1. In₂AlAs₃ (indium aluminum arsenide) (space group Imm2): DFT (PBEsol) density ρ 5.070 g/cm³, average nearest-neighbour interatomic distance 2.517 angstrom, a-axis length 4.204 angstrom, unit-cell parameter b 12.61 angstrom, unit cell dimension c 5.949 angstrom, ⟨d⟩ from the Al site to its 4 NNs 2.473 angstrom
2. Pb₂BiNbO₆ (lead bismuth niobium oxide) (space group P4/mmm): DFT (PBE) density ρ 8.644 g/cm³, average nearest-neighbour interatomic distance 2.250 angstrom, a-axis length 4.280 angstrom, unit cell dimension c 8.516 angstrom, ⟨d⟩ from the Pb site to its 12 NNs 3.024 angstrom
3. Sr₃ScNbO₇ (strontium scandium niobium oxide) (space group I4mm): DFT (PBEsol) density ρ 5.078 g/cm³, average nearest-neighbour interatomic distance 2.107 angstrom, a-axis length 4.008 angstrom, unit cell dimension c 20.88 angstrom, ⟨d⟩ from the Sc site to its 5 NNs 2.020 angstrom
4. PdCd2 (space group I4/mcm): DFT (PBEsol) density ρ 9.541 g/cm³, average nearest-neighbour interatomic distance 2.759 angstrom, a-axis length 6.391 angstrom, unit cell dimension c 5.646 angstrom, ⟨d⟩ from the Cd site to its 15 NNs 3.209 angstrom
5. ZnAl2Se4 (space group Fmm2): DFT (PBE) density ρ 4.185 g/cm³, average nearest-neighbour interatomic distance 2.442 angstrom [experiment: ZnAl2Se4 (chalcopyrite type, I-4): density = 4.37 g/cm³]
6. FeCoB₂ (iron cobalt boride) (space group Amm2): DFT (PBE) density ρ 7.195 g/cm³, average nearest-neighbour interatomic distance 1.968 angstrom, a-axis length 3.004 angstrom, unit-cell parameter b 2.867 angstrom, unit cell dimension c 7.310 angstrom, ⟨d⟩ from the Co site to its 7 NNs 2.120 angstrom
7. Ba₂PTaO₆ (space group P4/mmm): DFT (r2SCAN) density ρ 7.093 g/cm³, average nearest-neighbour interatomic distance 2.158 angstrom, a-axis length 4.039 angstrom, ⟨d⟩ from the P site to its 6 NNs 2.083 angstrom
8. ordered Sn₀.₅Si₀.₅Se₂ (space group P3̄m1): PBE+D3(BJ) density ρ 5.514 g/cm³, average nearest-neighbour interatomic distance 2.604 angstrom, a-axis length 3.651 angstrom, unit cell dimension c 24.14 angstrom, ⟨d⟩ from the Si site to its 6 NNs 2.528 angstrom
9. intermetallic Hf₃Al₅ (space group Pmmm): DFT (PBEsol) density ρ 7.903 g/cm³, average nearest-neighbour interatomic distance 2.844 angstrom, a-axis length 4.021 angstrom, unit-cell parameter b 4.152 angstrom, unit cell dimension c 8.438 angstrom, ⟨d⟩ from the Hf site to its 12 NNs 2.932 angstrom
10. ZrAl₂Ge (zirconium aluminum germanide) (space group Pmm2): DFT (PBE) density ρ 4.974 g/cm³, average nearest-neighbour interatomic distance 2.825 angstrom, a-axis length 2.977 angstrom, unit-cell parameter b 5.012 angstrom, unit cell dimension c 4.874 angstrom, ⟨d⟩ from the Ge site to its 12 NNs 2.951 angstrom
11. Cd3ZnS3Se (space group P3m1): DFT (PBE) density ρ 4.706 g/cm³, average nearest-neighbour interatomic distance 2.505 angstrom, a-axis length 4.159 angstrom, unit cell dimension c 13.61 angstrom, ⟨d⟩ from the Zn site to its 4 NNs 2.485 angstrom
12. LaPd₂Si₂ (lanthanum palladium silicide) (space group I4/mmm): DFT (PBEsol) density ρ 7.598 g/cm³, average nearest-neighbour interatomic distance 2.596 angstrom, a-axis length 4.246 angstrom, unit cell dimension c 9.890 angstrom, ⟨d⟩ from the La site to its 16 NNs 3.246 angstrom [experiment: a = 4.284, c = 9.862 Å (ThCr2Si2-type tetragonal, powder X-ray diffraction)]
13. RhP₄ (rhodium phosphide) (space group Immm): PBE+D3(BJ) density ρ 5.142 g/cm³, average nearest-neighbour interatomic distance 2.338 angstrom, a-axis length 3.117 angstrom, unit-cell parameter b 4.828 angstrom, unit cell dimension c 9.733 angstrom, ⟨d⟩ from the Rh site to its 8 NNs 2.510 angstrom
14. cubic perovskite potassium zinc trifluoride: DFT (PBE) density ρ 3.827 g/cm³, average nearest-neighbour interatomic distance 2.232 angstrom, a-axis length 4.122 angstrom, ⟨d⟩ from the Zn site to its 6 NNs 2.061 angstrom [experiment: density = 4.024 g/cm³ (cubic perovskite, 295 K, X-ray density), a = 4.056 Å (cubic perovskite)]
15. Ce3In (space group Pm-3m): DFT-LDA density ρ 8.954 g/cm³, average nearest-neighbour interatomic distance 3.274 angstrom, a-axis length 4.630 angstrom, ⟨d⟩ from the In site to its 12 NNs 3.274 angstrom
16. InLaNb₂O₇ (indium lanthanum niobium oxide) (space group I4̄m2): DFT (PBEsol) density ρ 5.256 g/cm³, average nearest-neighbour interatomic distance 2.055 angstrom, a-axis length 3.885 angstrom, unit cell dimension c 23.09 angstrom, ⟨d⟩ from the In site to its 4 NNs 2.616 angstrom
17. HfTaN₂ (hafnium tantalum nitride) (space group P6̄m2): DFT (PBE) density ρ 14.38 g/cm³, average nearest-neighbour interatomic distance 2.228 angstrom, a-axis length 3.045 angstrom, unit cell dimension c 5.575 angstrom, ⟨d⟩ from the Ta site to its 6 NNs 2.212 angstrom
18. cubic perovskite SrNbO₃ (space group Pm3̄m), -1.2% biaxial strain parallel to (001): DFT (PBE) density ρ 5.756 g/cm³, average nearest-neighbour interatomic distance 2.181 angstrom, shortest Sr–X distance (X in the first shell) 2.838 angstrom, maximum distance from Sr to its first-shell neighbors 2.866 angstrom, perpendicular strain ε_⊥ along the (001) normal 0.776 %
19. CoNi₇Si₄ (cobalt nickel silicide) (space group P3̄m1): DFT (PBE) density ρ 7.347 g/cm³, average nearest-neighbour interatomic distance 2.334 angstrom, a-axis length 3.903 angstrom, unit cell dimension c 9.973 angstrom, ⟨d⟩ from the Co site to its 14 NNs 2.558 angstrom
20. HfNbCN (space group P4/mmm): DFT (PBEsol) density ρ 11.02 g/cm³, average nearest-neighbour interatomic distance 2.230 angstrom, a-axis length 3.153 angstrom, unit cell dimension c 4.506 angstrom, ⟨d⟩ from the Hf site to its 6 NNs 2.237 angstrom
21. MnNi3 (space group Pmmm): DFT (PBE) (remark: doubtful) density ρ 8.361 g/cm³
22. TiSnO4 (space group C2): DFT (PBEsol) density ρ 2.708 g/cm³, average nearest-neighbour interatomic distance 1.860 angstrom, a-axis length 10.12 angstrom, unit-cell parameter b 5.827 angstrom, unit cell dimension c 9.590 angstrom, β angle of the conventional unit cell 90.79 degrees
23. BeCdSSe (space group R3m): DFT (PBEsol) density ρ 4.668 g/cm³, average nearest-neighbour interatomic distance 2.229 angstrom, a-axis length 3.857 angstrom, unit cell dimension c 19.25 angstrom, ⟨d⟩ from the Be site to its 4 NNs 2.259 angstrom
24. Zn₂InVAs₄ (zinc indium vanadium arsenide) (space group I4̄): DFT (PBE) density ρ 5.070 g/cm³, average nearest-neighbour interatomic distance 2.446 angstrom, a-axis length 5.842 angstrom, unit cell dimension c 11.44 angstrom, ⟨d⟩ from the Zn site to its 4 NNs 2.507 angstrom